Computed values

Within PET-OMat-S (machine-learned potential), Sb4TeSe (P-3m1) (+0.75% uniaxial strain along [0001]) is found to have an energy relative to the unstrained cell of 0.183 meV/atom and a uniaxial stress, positive in tension of 0.248 GPa.

MgI2O6 (P2_1) (+4.5% shear strain between [010] and [001]) was studied in PBE, where its mean distance to the nearest neighbour equals 1.861 Å, its shortest distance from Mg to its first shell of neighbours equals 2.041 Å and its longest distance from Mg to its first shell of neighbours equals 2.183 Å.

potassium niobate (KNbO3) (Pm-3m) (-1% biaxial strain in the (001) plane) was studied in MACE-MPA-0 (machine-learned potential), where its volume equals 13.1 Å³/atom. In the lab, unstrained KNbO3 (P4mm) shows a volume of 12.98 Å³/atom (diffraction).

Within PBE, ZrHfN2 (Pmmn) is found to have a density of states within about 0.2 eV of the Fermi level of 0.314 states/eV per atom.

Within PBE, Pt3Zn5 (Pmm2) (-0.75% biaxial strain in the (001) plane) is found to have a longest distance from Zn to its first shell of neighbours of 2.841 Å and a strain normal to the (001) plane of 0.793 %.

A 2D sheet of ZrSeS was studied in HSE06@PBE, where its calculated band gap equals 1.75 eV.

Within PET-MAD-S 1.6 (machine-learned potential), Si2GeSn (Pm) (+3% biaxial strain in the (010) plane) (remark: without LO-TO splitting) is found to have a highest zone-center phonon of 426 cm-1.

Within MACE-MPA-0+D3(BJ) (machine-learned potential), Sn3S4Se2 (P3m1) is found to have an elastic constant C44 of 9.77 GPa and a Poisson's ratio (Hill average) of 0.249.

Within LDA, NbWMo2 (Pm) is found to have a density of states within about 0.2 eV of the Fermi level of 0.451 states/eV per atom.

Within PBEsol, In2Ga5N7 (I-4m2) (-0.8% biaxial strain in the (001) plane) is found to have a lattice constant a of 3.241 Å, a lattice constant c of 32.95 Å, a density of 6.490 g/cm³, a mean distance to the nearest neighbour of 1.979 Å, a shortest distance from Ga to its first shell of neighbours of 1.951 Å and a longest distance from Ga to its first shell of neighbours of 1.960 Å.

Within B3LYP, Ag2In2SeTe3 (C2) is found to have a calculated band gap of 1.28 eV.

Within PBEsol, orthorhombic cesium lead bromide (Pnma) is found to have a lattice constant a of 9.684 Å, a lattice constant b of 4.546 Å, a lattice constant c of 16.65 Å, a density of 5.252 g/cm³ and a mean distance to the nearest neighbour of 3.088 Å. As measured, CsPbBr3 (Pnma) has a = 5.874 Å (perovskite, on the paper's own axes) and a density of 4.87 g/cm³ (orthorhombic, 300 K).

IGZO (InGaZnO4) (R3m) was studied in r²SCAN+rVV10, where its volume equals 11.6 Å³/atom.

Within PBEsol, In3ScO6 (R3) (on the lattice of In3GaO6) is found to have a mean distance to the nearest neighbour of 2.072 Å and a mean distance from the Sc site to its 6 nearest neighbours of 2.098 Å.

Within PBEsol, Lu2FeAlO6 (I4/m) (remark: not the ground state) is found to have a volume of 10.2 Å³/atom.

Within MACE-MPA-0 (machine-learned potential), Ge2PbC3 (P3m1) (remark: doubtful: it relaxed to a cell whose proportions differ from the given one's by over 8%) is found to have a shear modulus (Hill average) of 40.90 GPa, a Young's modulus (Hill average) of 104.8 GPa, an elastic constant C11 of 192.6 GPa, an elastic constant C12 of 73.35 GPa, an elastic constant C13 of 35.17 GPa and an elastic constant C33 of 98.26 GPa.

Hf3NbO8 (Amm2) (+2.25% biaxial strain in the (001) plane) was studied in CHGNet 0.3.0 (machine-learned potential), where its energy relative to the unstrained cell equals 14.97 meV/atom and its mean in-plane stress, positive in tension equals 9.575 GPa.

Within MACE-MPA-0 (machine-learned potential), Ca2ZrTaO6 (P4/mmm) is found to have an elastic constant C44 of 39.83 GPa, a Poisson's ratio (Hill average) of 0.332, a longitudinal speed of sound in a polycrystal of 6.758 km/s, a transverse speed of sound in a polycrystal of 3.393 km/s and an elastic Debye temperature of 474.0 K.

Within r²SCAN+D3(BJ)-ATM, W3S5Se (Cm) (+3% biaxial strain in the (001) plane) is found to have a lowest optical phonon at the zone centre (negative if imaginary) of 124.3 cm⁻¹.

GeSi2O6 (C2) (+1% biaxial strain in the (001) plane, other dimensions held) was studied in PBE, where its energy relative to the unstrained cell equals 0.432 meV/atom and its mean in-plane stress, positive in tension equals 0.845 GPa.

A 2D sheet of chromium(III) chloride (CrCl3) was studied in MS2, where its ionization potential equals 7.28 eV.

spinel ZnIn2O4 (Fd-3m) (+2% uniaxial strain along [111]) was studied in LDA (remark: doubtful), where its hole mass (harmonic mean over directions) equals 1.557 m_e.

Na4Br3Cl (Pm-3m) (-1% biaxial strain in the (001) plane) was studied in HSE06@PBE, where its calculated band gap equals 5.62 eV.

Within PBE, BaCaLuAsO6 (P4_2/mmc) (remark: doubtful) is found to have a hole mass (harmonic mean over directions) of 1.295 m_e.